First-principles data

Compound; Space group; System; experiment; Functional; Remark; Result
(001) CuAu₈ surface; I4/mmm, No. 139; thickness t = 5.9 Å; -; HSE06; doubtful; E_vac − E_F 4.9 eV
CuPtZr₄; P4/mmm, No. 123; substitutional Co on the Pt site, 1-in-4 replacement; -; r2SCAN; -; "mean density of states in a window of roughly ±0.4 eV centred on E_F 0.684 states/eV per atom; spin polarisation in the vicinity of the Fermi level -2.21 %; total spin magnetic moment of the cell 1.076 μ_B; largest atomic spin magnetic moment 1.629 μ_B"
ordered AgAlS₁.₅Se₀.₅; C2, No. 5; substitutional Sb on the S site (site 1 of 2), 1-in-12 replacement; -; optB88-vdW; -; "total spin magnetic moment of the cell 0.991 μ_B; largest atomic spin magnetic moment 0.440 μ_B"
Hg3Se2Cl2; I213; Bi substituting for Se, 1 in 8; -; PBEsol; -; ΔE_sub 1.4 eV
Pt₂FeTi; -; (100)-oriented film, ~8 Å thick ({110} of the parent tetragonal lattice); -; LDA; doubtful; net magnetization 0.5 μB per atom
(100) Pd₂SrSb surface; Pnma, No. 62; thickness t = 11.6 Å; -; HSE06; -; mean density of states in a window of roughly ±0.2 eV centred on E_F 0.447 states/eV per atom
FeNi2; Cmcm; (001) surface, 5.2 Å film; -; PBEsol; -; "mean density of states in a window of roughly ±0.2 eV centred on E_F 0.920 states/eV per atom; spin polarisation in the vicinity of the Fermi level -60.52 %; largest atomic spin magnetic moment 3.050 μ_B"
BiLa₃S₂; P-3m1, No. 164; -; -; r2SCAN; -; formation energy -2.0 eV per atom
InCu₃BaS₄; Ama2, No. 40; substitutional Ga on the In site, 1-in-4 replacement; undoped InCu3BaS4 (Ama2): band gap = 2.02 eV (UV-vis diffuse reflectance); HLE16; -; "computed maximum gap around the Fermi energy 2.093 eV; computed electronic gap between occupied and empty levels 2.093 eV"
GaPt₂Ti₃; P4/mmm, No. 123; substitutional Hg on the Ga site, 1-in-4 replacement; -; HSE06; -; mean density of states in a window of roughly ±0.4 eV centred on E_F 0.705 states/eV per atom
ZnCu₇; Fm-3m, No. 225; -; -; r²SCAN+D3(BJ); -; mean density of states in a window of roughly ±0.4 eV centred on E_F 0.273 states/eV per atom
Mo2FeB2; P4/mbm; Ni substituting for Fe, 1 in 6; -; PBEsol; -; "cell parameter a 5.694 Å; c lattice constant 3.145 Å; average nearest-neighbor distance at the 4-coordinate dopant site 2.300 Å; lattice volume change on a per-atom basis -0.057 %"
Al₇Ta₆; -; (10-11)-oriented film, ≈13 Å thick, Al → Ga substitution at the outermost Al sites; -; r2SCAN; -; E_vac − E_F 4.0 eV
In₂CaAs₂O₇; R32, No. 155; substitutional S on the O site (2-fold site), 3.57% S substitution; -; PBEsol; -; "computed maximum gap around the Fermi energy 2.248 eV; computed electronic gap between occupied and empty levels 2.248 eV"
Co2AgAl4; R3m; -; -; EAM (force field); "doubtful: it relaxed to a cell whose proportions differ from the given one's by over 8%; without LO-TO splitting"; highest phonon wavenumber at q = 0 (without LO–TO splitting) 304 cm-1
Ag₂SiAs₂; I-42d, No. 122; -; -; sX-LDA; -; computed bandgap energy 0.5 eV
PbBaF₆; R-3, No. 148; -; -; PET-MAD-S 1.6 (machine-learned potential); -; formation energy -3.0 eV per atom
Ag₃Rb₂CsAsP; R3m, No. 160; -; -; HSE06; -; computed bandgap energy 2.0 eV
TaSn3S6Se2; Pm; sheet, 2 layers; -; r²SCAN+D3(BJ); -; mean density of states in a window of roughly ±0.2 eV centred on E_F 0.144 states/eV per atom
GaAl3N2As2; Pm; Zn substituting for Al (site 1 of 3), 1 in 12; -; WC; doubtful: it includes the strain energy of another functional's geometry; ΔE_sub 1.0 eV
AlCo; P3m1, No. 156; -; -; EAM (force field); -; cell volume per atom 12 Å3/atom
hexagonal Nb₅Si₃; -; substitutional Rh on the Si site, 1-in-12 replacement; -; r2SCAN; -; "cell parameter a 7.564 Å; c lattice constant 5.242 Å; average nearest-neighbor distance at the 11-coordinate dopant site 2.767 Å; lattice volume change on a per-atom basis 0.436 %"
Pd4Cu5; I4/mmm; (100) surface, 8.0 Å film; -; r²SCAN+D3(BJ); -; E_surf 2.3 J m-2
(100) Ag₈As surface; I4/mmm, No. 139; thickness t = 4.3 Å; -; r2SCAN; -; E_vac − E_F 4.0 eV